Calculations on cadmium monosulfide (CdS) in P6₃mc, no. 186 (cell parameters taken from CdSe) with BLYP yield an elastic constant C33 of 50.63 GPa, an elastic constant C44 of 14.81 GPa, a Poisson's ratio (Hill average) of 0.210, a longitudinal speed of sound in a polycrystal of 3.476 km/s, a transverse speed of sound in a polycrystal of 2.107 km/s and an elastic Debye temperature of 219.2 K. Measurements on unstrained CdS (P63mc) find a C44 of 14.89 GPa (quoted from Bolef et al.), a longitudinal speed of sound of 4.5 km/s (300 K) and a Debye temperature of 210 K (300 K). Measurements on unstrained CdS (hexagonal, P63mc) find a Poisson's ratio of 0.38 (polycrystal, 293 K). Measurements on unstrained CdS (hexagonal, class 6mm, P63mc) find a transverse speed of sound of 1800 m/s (piezoelectrically stiffened shear mode v4D). Measurements on unstrained CdS (wurtzite, P63mc) find a C33 of 91.8 GPa.
With GFN1-xTB (tight binding), we obtain for ordered Ge₀.₂Si₀.₈C in I-4m2, no. 119 an elastic constant C33 of 319.6 GPa and an elastic constant C44 of 167.4 GPa.
With DFT (LDA), we obtain for WZ aluminium arsenide (cell parameters taken from GaAs) an elastic constant C33 of 160.4 GPa, an elastic constant C44 of 31.92 GPa, a Poisson's ratio (Hill average) of 0.287, a longitudinal speed of sound in a polycrystal of 5.884 km/s, a transverse speed of sound in a polycrystal of 3.214 km/s and an elastic Debye temperature of 381.0 K. When unstrained AlAs (F-43m) is measured, the longitudinal speed of sound is 5.7 km/s (approximate, derived from GaAs/AlAs superlattice line frequencies with elastic model, along growth axis, Raman folded acoustic phonons). When unstrained AlAs (sphalerite, F-43m) is measured, the Debye temperature is 417 K. When unstrained AlAs (zincblende, F-43m) is measured, the Poisson's ratio is 0.26.
With DFT (r2SCAN), we obtain for Zn2HgSeTe2 in I-4m2 an elastic constant C33 of 67.56 GPa, an elastic constant C44 of 28.21 GPa, a Poisson's ratio (Hill average) of 0.315, a longitudinal speed of sound in a polycrystal of 3.486 km/s, a transverse speed of sound in a polycrystal of 1.812 km/s and an elastic Debye temperature of 197.5 K.